DFT results

YSc2AlN4 (space group No. 139) by PET-OMat-S (machine-learned potential) -> minimum optical phonon frequency ω_min at the Γ point (imaginary modes negative) -231.1 1/cm
kieserite-type MgH2SeO5 (space group C2/c) by r2SCAN -> computed band-gap energy 4.6 eV
Sn3S5Se (space group P3m1), -2.25% biaxial strain in the (0001) plane, other dimensions held by PBE0@PBE -> computed minimum vertical band gap 2.635 eV
Ba4InNbO8 (space group No. 12), (100) biaxial strain, ε_∥ = +3%, ε_⊥ = 0 by r2SCAN (remark: doubtful) -> hole effective mass (harmonic mean over directions) 1.926 m₀
chalcopyrite MgSiN2 (space group No. 122), +1% [001] uniaxial strain, lateral dimensions fixed by HSE06@PBE -> computed minimum vertical band gap 4.991 eV; vs experiment: MgSiN2 (Pna21): smallest direct gap 6.35 eV (film, optical transmittance)
MgGd4Ru (space group F-43m) by PBE+U -> length of lattice vector a 13.92 angstrom; vs experiment: a = 13.814 Å (powder X-ray diffraction)
SrSnTe3 (space group No. 194) by PBE+D3(BJ) -> near-Fermi-level density of states (DOS, window half-width ≈ 0.2 eV) 0.714 states/eV per atom
PbSnSeTe (space group R3m), at 3 GPa by PBEsol -> minimum optical phonon frequency ω_min at the Γ point (imaginary modes negative) 65.65 1/cm